YCuAl4Ge2 [R-3m, No. 166] / r²SCAN / elastic modulus c11 182 GPa / elastic modulus c12 52.6 GPa / elastic modulus c13 42.8 GPa / elastic modulus c33 171 GPa / elastic modulus c44 62.5 GPa / elastic modulus c14 12.5 GPa
RbMnPuSe3 [P21/m, No. 11] / r2SCAN+rVV10 / me* (DOS) 14 m0 / effective density of states in the conduction band at 300 K 1.3e+21 cm^-3 / energy difference from the first conduction band to the next with the same spin 0.00 eV / hole eff. mass 1.4 m0 / hole density-of-states effective mass 3.4 m0 / Nv at 300 K 1.6e+20 cm^-3
La2ZnGa10 [I4/mmm, No. 139] / r²SCAN / compression modulus 73 GPa
ZrIrIn [P-62m] / r²SCAN / calculated electronic band gap Eg with SOC included 0.00 eV
LaSAt [R-3m, No. 166] / r2SCAN+rVV10 / average Bader charge of La 1.89 e / average Bader charge of S -1.26 e / average Bader charge of At -0.63 e
AgGeNbO5 [C2/c, No. 15] / r²SCAN / principal component of the electric field gradient at the niobium site -8.00 ×10²¹ V/m² / η of the EFG at Nb 0.82 / abs(CQ) for Nb 61.9 MHz / frequency of the uppermost Nb NQR line 9.73 MHz
CdTiO3 [Pnma] / HSE / calculated smallest valence-to-conduction band separation at the same k-point 3.73 eV / calculated electronic band gap Eg with SOC included 3.72 eV; vs observed: band gap 2.8 eV (powder, diffuse reflectance)
2H-AgNiO2 [P63/mmc] / r2SCAN+U / C_abs/V of a small sphere in water (400–700 nm) 13 μm²/μm³ / C_abs/V of a small sphere in water (700–1350 nm) 17 μm²/μm³